Calculations on W_Ta in rhombohedral KLa2TaO6 (space group R3) (site fraction 1/4) with DD-r2SCANH yield a calculated widest band gap in the vicinity of the Fermi level of 2.998 eV, a calculated ε(lowest unoccupied) − ε(highest occupied) of 2.557 eV, a total spin moment ms of the cell of 1 Bohr magnetons and a largest local magnetic moment (spin contribution) of 0.679 Bohr magnetons. Calculations on Sb_Se in spinel magnesium indium selenide (with 12.5% antimony) with r2SCAN yield a calculated widest band gap in the vicinity of the Fermi level of 0.459 eV and a calculated ε(lowest unoccupied) − ε(highest occupied) of 0.000 eV. With HSE06, we obtain for orthorhombic bismuth chromite (space group Pnma) (remark: not the ground state) a calculated widest band gap in the vicinity of the Fermi level of 3.005 eV, a calculated ε(lowest unoccupied) − ε(highest occupied) of 3.005 eV and a largest local magnetic moment (spin contribution) of 2.600 Bohr magnetons. Experiment gives BiCrO3 (monoclinic distorted perovskite, C2/c) a band gap of 1.4 eV (powder, soft X-ray emission and absorption). Experiment gives BiCrO3 (C2/c) an ordered moment of 2.55 μB (for Cr, by neutron diffraction). With r2SCAN, we obtain for neutral V_Sn in orthorhombic SnSi5C6 (space group Pmm2) (48-atom host supercell) (remark: doubtful: this method may have relaxed the cell to another structure than the given one) a calculated widest band gap in the vicinity of the Fermi level of 0.892 eV and a calculated ε(lowest unoccupied) − ε(highest occupied) of 0.892 eV.